Simulation summary

Q: What does DFT-PBEsol give for a neutral Rh-on-Pt antisite defect in FeRh2Pt (P4/mmm, No. 123) (supercell of 32 atoms)?
A: The DOS within ~0.4 eV of E_F is 1.008 states/eV per atom, the spin polarization around the Fermi energy is 10.18 %, the total spin moment m_s of the cell is 30.99 Bohr magnetons and the largest local spin magnetic moment μ_spin is 3.118 Bohr magnetons.

Task: estimate the HSEsol result for an Au dopant on a Mo site in alpha-MoO3 (Pnma, No. 62) (Au doping level: 12.5%).
Answer: calculated maximum bandgap in the neighbourhood of the Fermi energy 1.776 eV, calculated energy gap between occupied and unoccupied states 1.776 eV, total spin moment m_s of the cell 1 Bohr magnetons and largest local spin magnetic moment μ_spin 0.881 Bohr magnetons
Experimentally, undoped MoO3 (orthorhombic layered, Pnma) has a band gap of 3.0 eV.

Task: estimate the optB88-vdW result for a neutral S interstitial in TaMo3SSe7 (P3m1) (36-atom cell).
Answer: DOS within ~0.4 eV of E_F 0.267 states/eV per atom

Task: estimate the DFT-HSE06 result for a (110) slab of Ca2Pd3 (Cmce, No. 64) (thickness t = 4.7 Å) (remark: doubtful: it includes the strain energy of another functional's geometry).
Answer: surface formation energy 1.1 J m⁻²

Task: estimate the PET-OMat-S (machine-learned potential) result for ZrTiNbN3 (I4mm, No. 107).
Answer: formation energy per atom -1.5 eV/atom

Task: estimate the DFT-HSE06 result for a neutral vacant Ta site (next to 12 Al) in Ta2CuAl5 (P4/mmm, No. 123) (supercell of 32 atoms).
Answer: DOS within ~0.4 eV of E_F 0.304 states/eV per atom

Task: estimate the DFT-r2SCAN result for an Al dopant on an In site in ScIn2Hf4N7 (C2/m, No. 12) (1/4 substitution).
Answer: unit-cell parameter a 13.97 angstrom, cell parameter along the b axis 3.194 angstrom, c-axis length 7.865 angstrom, average bond length at the dopant site (6 nearest neighbors) 2.151 angstrom and relative change in volume per atom -2.471 %

Task: estimate the DFT (LDA) result for a sheet of HfSeTe (Pm) (1 layer) (remark: doubtful: it includes the strain energy of another functional's geometry).
Answer: formation energy per atom -1.0 eV/atom

Task: estimate the DFT-HSE06 result for a neutral vacant C site (site 2 of 2) in Si8C7Ge (F-43m, No. 216) (supercell of 64 atoms) (remark: doubtful).
Answer: total spin moment m_s of the cell 0.250 Bohr magnetons and largest local spin magnetic moment μ_spin 0.017 Bohr magnetons

Task: estimate the DFT-PBEsol result for Li3CeSb2 (P-3m1, No. 164).
Answer: V/N 22 A^3/atom

Task: estimate the DFT-r2SCAN result for a Br dopant on a F site (1-fold site) in CsSbF4 (C2, No. 5) (1/16 substitution).
Answer: ΔE_sub 2.5 eV

Task: estimate the DFT-PBEsol result for neutral H at an interstitial site in Mg5NiO6 (C2/m, No. 12) (supercell of 36 atoms).
Answer: total spin moment m_s of the cell 4.999 Bohr magnetons and largest local spin magnetic moment μ_spin 1.520 Bohr magnetons

Q: What does DFT-PBEsol give for Nb3Ge2 (P4/mbm, No. 127)?
A: The V/N is 16 A^3/atom.

Task: estimate the DFT-r2SCAN result for a (001) slab of Mg5Pd6Sn (P2/m, No. 10) (thickness t = 19.9 Å).
Answer: mean NN distance 2.717 angstrom, film thickness (nucleus to nucleus) 17.99 angstrom and shortest interatomic distance 2.629 angstrom

Task: estimate the DFT-r2SCAN result for Rb3CoH6 (Fm-3m, No. 225).
Answer: calculated minimum vertical band gap 2.543 eV

Q: What does DFT-HSE06 give for MnNi3Zn2 (P-3m1)?
A: The calculated band gap is 0.0 eV.

Q: What does MS1 give for PbSnTeS (Pmmm, No. 47)?
A: The V/N is 29 A^3/atom.

Q: What does SevenNet-0 (machine-learned potential) give for a neutral P-on-As antisite defect (site 1 of 2) in In6P3As2Sb (P1, No. 1) (36-atom supercell, elemental reference states)?
A: The E_f is 0.1 eV.

Q: What does DFT-HSE06 give for a (11-20) slab of ZnSn2Bi (R3m, No. 160) (thickness t = 8.7 Å)?
A: The vacuum work function is 4.1 eV.

Q: What does DFT (LDA) give for a Cd dopant on an Al site (site 2 of 5) in ordered Ga0.375Al0.625As (Pm, No. 6) (1/10 substitution) (remark: doubtful: it includes the strain energy of another functional's geometry)?
A: The ΔE_sub is 1.6 eV.

Task: estimate the DFT-PBEsol result for a (100) slab of ordered Mg0.5Cd0.25Zn0.25O (I-42m, No. 121) (thickness t = 11.8 Å).
Answer: surface formation energy 2.4 J m⁻²

Task: estimate the DFT-PBEsol result for Ti4CoAl3 (Cm, No. 8).
Answer: unit-cell parameter a 10.58 angstrom, cell parameter along the b axis 2.997 angstrom, c-axis length 9.087 angstrom, crystallographic density D_x 4.560 g/cm^3, mean NN distance 2.597 angstrom and Co–neighbour distance averaged over the 12 closest atoms 2.706 angstrom

Task: estimate the optB88-vdW result for a (11-20) slab of ordered Hf0.25Ti0.75As0.5P0.5 (P3m1, No. 156) (thickness t = 5.3 Å).
Answer: DOS within ~0.2 eV of E_F 0.546 states/eV per atom

Task: estimate the DFT-PBEsol result for a (110) slab of Y3Co2Zn (P4/mmm, No. 123) (thickness t = 4.7 Å).
Answer: magnetic moment 0.1 μB/atom